Simulation summary

1. Mg2PtAg (space group Pmmm): r²SCAN volume per atom 16.8 Å³/atom
2. Ca2CeNbN4 (space group P2/m): r²SCAN volume per atom 13.8 Å³/atom
3. La5RhBi2 (space group Pnma): r²SCAN+rVV10 volume per atom 31.9 Å³/atom
4. Pd8AlTe2 (space group C2/m): r²SCAN volume per atom 16.6 Å³/atom
5. Cu3Mo2O8(OH)2 (space group P-1): r²SCAN volume per atom 12.2 Å³/atom [measured: volume = 12.19 Å³/atom (296 K, diffraction)]
6. La4ScSb5 (space group I4/mmm): r²SCAN+rVV10 volume per atom 33.1 Å³/atom
7. bixbyite Al2O3 (space group Ia-3): r²SCAN volume per atom 8.8 Å³/atom [measured: Al2O3 (R-3c): volume = 8.49 Å³/atom (298 K, diffraction)]
8. SrIr4Bi12 (space group Im-3): r²SCAN+rVV10 volume per atom 27.4 Å³/atom
9. Ca3Mg2Al (space group P4/mmm): r²SCAN volume per atom 29.2 Å³/atom
10. LaY5Mg4 (space group P4/mmm): r²SCAN volume per atom 29.4 Å³/atom
11. Y5Si2As2 (space group Cmce): r²SCAN volume per atom 23.6 Å³/atom
12. Zr3PdAu2Al3 (space group P-62m): r²SCAN volume per atom 18.2 Å³/atom
13. AgCuHfSe3 (space group Cmcm): r²SCAN volume per atom 20.7 Å³/atom
14. TaMn4Zn (space group F-43m): r²SCAN volume per atom 13.3 Å³/atom
15. Hg2BF4 (space group Cm): r²SCAN+rVV10 volume per atom 18.2 Å³/atom
16. HfZrCSb (space group P63mc): r²SCAN volume per atom 17.7 Å³/atom
17. C42H18F8O4 (space group P-1): r²SCAN+rVV10 volume per atom 10.0 Å³/atom
18. Li10ZnP4S16 (space group P1): r²SCAN volume per atom 19.9 Å³/atom
19. Ca3Mg2V3O12 (space group I41/acd): r²SCAN+U volume per atom 12.0 Å³/atom
20. Np2Pd2In (space group P4/mbm): r²SCAN volume per atom 23.1 Å³/atom
21. CdMnGa4S8 (space group P-4): r²SCAN volume per atom 22.4 Å³/atom
22. LaMn2GeSi (space group I4mm): r²SCAN volume per atom 19.1 Å³/atom
23. Rb3UNp2S6 (space group C2/m): r²SCAN+rVV10 volume per atom 28.6 Å³/atom
24. LiPuRuRh (space group F-43m): r²SCAN volume per atom 15.7 Å³/atom
25. Ti2PdZn2 (space group Cmmm): r²SCAN volume per atom 15.2 Å³/atom
26. K4Ce3ScS8 (space group R-3m): r²SCAN+rVV10 volume per atom 26.7 Å³/atom
27. Ti3Pd2Pt (space group P4/mmm): r²SCAN volume per atom 15.4 Å³/atom
28. PbZnIn2O6 (space group R3): r²SCAN volume per atom 12.6 Å³/atom
29. TiPt2Zn (space group Pmmn): r²SCAN volume per atom 14.7 Å³/atom
30. C24H28Nd2O26 (space group P-1): r²SCAN+rVV10 volume per atom 9.5 Å³/atom
31. full-Heusler Rh2MnSb (space group Fm-3m): r²SCAN volume per atom 15.5 Å³/atom
32. Cs4HSeCl (space group I4mm): r²SCAN+rVV10 volume per atom 39.3 Å³/atom